DFT results

HSE12 predicts that a neutral vacant lanthanum site in tetragonal La2Ir2Pt2P3 in I-4m2 (36-atom supercell) has a DOS near EF (about ±0.4 eV) of 0.184 states/eV per atom.
r2SCAN gives triclinic Sc4ZnPt7 in P1 (closely spaced dopants) a DOS near EF (about ±0.4 eV) of 0.337 states/eV per atom.
r2SCAN predicts that Co7NiSiGe3 in Pm has a DOS near EF (about ±0.4 eV) of 0.673 states/eV per atom, a spin polarization near EF of -37.99 % and a largest local spin magnetic moment μ_spin of 1.133 Bohr magnetons.
r2SCAN predicts that trigonal La3Rh2PtSn3 in P31m has a DOS near EF (about ±0.4 eV) of 0.493 states/eV per atom.
WC predicts that Zn substituting for Mg in Ca2Mg3Pd in R-3m (16.7% Zn) has a DOS near EF (about ±0.4 eV) of 0.621 states/eV per atom.
rev-vdW-DF2 gives tellurium-site phosphorus (site 2 of 5) in tetragonal La4SbTe7 in P-4m2 (1/14 substitution) a DOS near EF (about ±0.4 eV) of 0.218 states/eV per atom.
r2SCAN+rVV10 predicts that cubic TaCo2Al in Fm-3m has a DOS near EF (about ±0.4 eV) of 0.208 states/eV per atom, a spin polarization near EF of 97.94 % and a largest local spin magnetic moment μ_spin of 1.166 Bohr magnetons. In experiments on TaCo2Al (Fm-3m), the ordered moment is 0.75 μB (for Co).
HISS gives WTiC2 in P31m a DOS near EF (about ±0.4 eV) of 0.274 states/eV per atom.